{"compound": "thortveitite-type dimanganese diphosphate", "method": "PBE+D3", "remark": "D3 may have made this false", "spin moment of Mn [μB]": 4.12}
{"compound": "Ga4Mn", "space_group": "Im-3m", "experimental value": "ordered moment = 0.8 μB (for Mn, at 1.5 K, by neutron powder diffraction, on a polycrystal)", "method": "HSE06+D3", "spin moment of Mn [μB]": 2.65}
{"compound": "Heusler GaMn2V", "space_group": "Fm-3m", "experimental value": "ordered moment = 1.28 μB (for Mn, with roughly 8% anti-site disorder, at 6 K, by neutron diffraction), ordered moment = 0.7 μB (for V, with roughly 8% anti-site disorder, at 6 K, by neutron diffraction)", "method": "revPBE+D3", "spin moment of Mn [μB]": 1.34, "spin moment of V [μB]": 0.70}
{"compound": "rutile-type manganous fluoride", "experimental value": "ordered moment = 5 μB (rutile, for Mn)", "method": "PBE+U", "spin moment of Mn [μB]": 4.28}
{"compound": "Al2Mn3O12Si3", "space_group": "Ia-3d", "method": "PBE0", "spin moment of Mn [μB]": 4.36}
{"compound": "scacchite (MnCl2)", "space_group": "R-3m", "method": "r²SCAN+D3", "remark": "D3 may have made this false", "spin moment of Mn [μB]": 4.44}
{"compound": "Mn3Si", "space_group": "Fm-3m", "experimental value": "ordered moment = 0.19 μB (D0_3, for Mn, 4.2 K, B/D sites)", "method": "r²SCANh", "spin moment of Mn [μB]": 4.00}
{"compound": "BaMn2As2", "space_group": "I4/mmm", "experimental value": "ordered moment = 3.88 μB (tetragonal ThCr2Si2-type, for Mn, 10 K, neutron powder diffraction)", "method": "SCAN", "spin moment of Mn [μB]": 3.87}
{"compound": "Heusler GaMnRu2", "space_group": "Fm-3m", "method": "vdW-DF3-opt2", "spin moment of Mn [μB]": 2.52}
{"compound": "CdI2-type manganous iodide", "experimental value": "ordered moment = 4.6 μB (hexagonal, for Mn, neutron diffraction)", "method": "HSE06", "spin moment of Mn [μB]": 4.62}
{"compound": "crednerite CuMnO2", "experimental value": "ordered moment = 3.03 μB (for Mn, 4 K, neutron powder diffraction)", "method": "AM05", "spin moment of Mn [μB]": 3.05}
{"compound": "manganic oxide", "space_group": "Pbca", "experimental value": "ordered moment = 3.5 μB (for Mn, 2 K, neutron powder diffraction)", "method": "PBE+U", "spin moment of Mn [μB]": 3.53}
{"compound": "lithiophilite (lithium manganese(II) phosphate)", "experimental value": "ordered moment = 5.2 μB (olivine, for Mn, neutron diffraction)", "method": "r²SCAN+D4", "spin moment of Mn [μB]": 4.19}
{"compound": "alpha-MnAs", "space_group": "P63/mmc", "experimental value": "ordered moment = 3.4 μB (NiAs type, for Mn), ordered moment = 0.23 μB (NiAs type, for As, magnitude only, polarized neutron diffraction)", "method": "HSEsol", "spin moment of Mn [μB]": 4.11, "spin moment of As [μB]": 0.23}
{"compound": "MnPd2Sn", "space_group": "Fm-3m", "experimental value": "ordered moment = 4.23 μB (for Mn, magnetic and neutron diffraction study)", "method": "optB86b-vdW", "spin moment of Mn [μB]": 3.90}
{"compound": "Heusler Cu2InMn", "method": "r²SCAN0", "spin moment of Mn [μB]": 4.46}
{"compound": "manganese bismuth telluride", "space_group": "R-3m", "experimental value": "ordered moment = 4.04 μB (for Mn, 10 K, neutron powder diffraction)", "method": "HSEsol", "spin moment of Mn [μB]": 4.56}
{"compound": "Heusler AlMn2V", "experimental value": "ordered moment = 1.5 μB (for Mn, give or take 0.3, by neutron diffraction), ordered moment = 0.9 μB (for V, by neutron diffraction)", "method": "PBEsol", "spin moment of Mn [μB]": 1.29, "spin moment of V [μB]": 0.61}
{"compound": "tetragonal Mn2B", "space_group": "I4/mcm", "method": "revTPSS", "spin moment of Mn [μB]": 1.55, "spin moment of B [μB]": 0.00}
{"compound": "As2Mn2Zn", "space_group": "P-3m1", "method": "r²SCAN+D3", "remark": "D3 may have made this false", "spin moment of Mn [μB]": 3.96}
{"compound": "holmium manganite", "space_group": "P6_3cm", "experimental value": "ordered moment = 3.1 μB (for Mn, 2 K, neutron powder diffraction)", "method": "B3LYP", "remark": "4f moments left out", "spin moment of Mn [μB]": 3.21}
{"compound": "BaMn2P2", "space_group": "I4/mmm", "experimental value": "ordered moment = 4.2 μB (ThCr2Si2-type tetragonal, powder, for Mn, neutron diffraction)", "method": "revPBE+D3", "spin moment of Mn [μB]": 1.47}
{"compound": "braunite (Mn7O12Si)", "method": "vdW-DF2", "spin moment of Mn [μB]": 3.93}
{"compound": "MnPt", "space_group": "P4/mmm", "experimental value": "ordered moment = 4.3 μB (for Mn, neutron diffraction)", "method": "r2SCAN", "spin moment of Mn [μB]": 4.05}
{"compound": "rhodochrosite (manganous carbonate)", "experimental value": "ordered moment = 5 μB (calcite, for Mn)", "method": "AM05", "spin moment of Mn [μB]": 4.14}
{"compound": "Heusler MnRu2Si", "method": "LAK", "spin moment of Mn [μB]": 3.50}
{"compound": "BaMnF4", "space_group": "Cmc21", "experimental value": "ordered moment = 4.8 μB (for Mn, neutron diffraction)", "method": "HSEsol", "spin moment of Mn [μB]": 4.18}
{"compound": "beta-manganese monoboride", "method": "r²SCAN+D3", "spin moment of Mn [μB]": 2.13}
{"compound": "cubic thallium manganese trichloride", "experimental value": "TlMnCl3 (phase not stated): ordered moment = 4.7 μB (for Mn, 4.2 K, neutron diffraction)", "method": "vdW-DF3-opt2", "spin moment of Mn [μB]": 4.19}
{"compound": "pyrite-type manganese ditelluride", "space_group": "Pa-3", "experimental value": "ordered moment = 5 μB (pyrite, for Mn)", "method": "MS2", "spin moment of Mn [μB]": 4.20}
{"compound": "SrMn2As2", "space_group": "P-3m1", "experimental value": "ordered moment = 3.6 μB (trigonal CaAl2Si2-type, for Mn, neutron diffraction)", "method": "RPBE", "spin moment of Mn [μB]": 3.76}
{"compound": "higher manganese silicide Mn15Si26", "method": "B3LYP", "spin moment of Mn [μB]": 2.77}